{"compound": "LaYCr2O6", "space_group": "R3, #146", "system": "uniaxially strained by -1% along [0001]", "method": "GGA-PBEsol", "largest single-site spin moment (m_max) [μ_B]": 2.800}
{"compound": "CrFeAlSb", "space_group": "P21, #4", "system": "uniaxially strained by -1% along [001]", "method": "GGA-PBE", "largest single-site spin moment (m_max) [μ_B]": 2.130, "strain energy [meV/atom]": 0.720, "longitudinal stress in uniaxial tension (+) or compression (−) [GPa]": -1.552}
{"compound": "VNbO4", "space_group": "Pmma", "system": "spins ferromagnetic", "method": "r2SCAN+rVV10", "largest single-site spin moment (m_max) [μ_B]": 1.617}
{"compound": "NbTi3O8", "space_group": "C2/m, #12", "system": "uniaxially strained by -1.2% along [100]", "method": "revPBE", "remark": "doubtful: the run may have ended in a false, metastable or unconverged electronic or spin state", "largest single-site spin moment (m_max) [μ_B]": 0.016}
{"compound": "MgHg2CoO4", "space_group": "Cm", "system": "on the lattice of MgCd2CoO4", "method": "HSEsol", "largest single-site spin moment (m_max) [μ_B]": 2.411}
{"compound": "Heusler TiCo2Sn", "space_group": "Fm-3m, #225", "lab value": "ordered moment = 1.03 μB (for Co, Moment per Co)", "method": "r²SCAN", "largest single-site spin moment (m_max) [μ_B]": 1.240, "VRH Poisson's ratio": 0.274, "longitudinal wave speed cL in a polycrystal [km s⁻¹]": 5.881, "isotropic aggregate VS [km s⁻¹]": 3.281, "Debye temperature from elastic constants [K]": 452.1}
{"compound": "CaNi2B2O6", "space_group": "I-42m, #121", "method": "r²SCAN", "largest single-site spin moment (m_max) [μ_B]": 1.650}
{"compound": "MnVO3", "space_group": "R-3, #148", "method": "PBEsol+U", "largest single-site spin moment (m_max) [μ_B]": 4.363}
{"compound": "AgCuMnF6", "space_group": "P42nm, #102", "method": "r²SCAN", "largest single-site spin moment (m_max) [μ_B]": 4.190}
{"compound": "MnS", "space_group": "R-3m, #166", "system": "+1.6% equibiaxial strain in (0001), other strain components zero", "lab value": "unstrained MnS (α, Fm-3m): ordered moment = 5 μB (for Mn, 4.2 K)", "method": "GGA-PBEsol", "largest single-site spin moment (m_max) [μ_B]": 4.090, "strain energy [meV/atom]": 4.426, "average in-plane normal stress (+ tensile, − compressive) [GPa]": 2.941}
{"compound": "CrFeCoCu", "space_group": "F-43m, #216", "method": "LDA", "remark": "doubtful: the cells may be in different spin or electronic states, so their differences needn't come from the stated change", "largest single-site spin moment (m_max) [μ_B]": 2.187}
{"compound": "ordered EuCd0.5Zn0.5", "space_group": "P4/mmm, #123", "system": "at p = 2 GPa", "method": "GGA-PBEsol", "largest single-site spin moment (m_max) [μ_B]": 6.552}
{"compound": "MnZnC2O6", "space_group": "R-3, #148", "method": "r²SCAN", "largest single-site spin moment (m_max) [μ_B]": 4.576}
{"compound": "RbMnTiF7", "space_group": "Cmcm, #63", "method": "r²SCAN", "largest single-site spin moment (m_max) [μ_B]": 4.620}
{"compound": "Mg14CuCoO16", "space_group": "P4/mmm, #123", "method": "HSE", "largest single-site spin moment (m_max) [μ_B]": 2.597}
{"compound": "CdCoSe2", "space_group": "Cm", "method": "HSE", "largest single-site spin moment (m_max) [μ_B]": 2.487}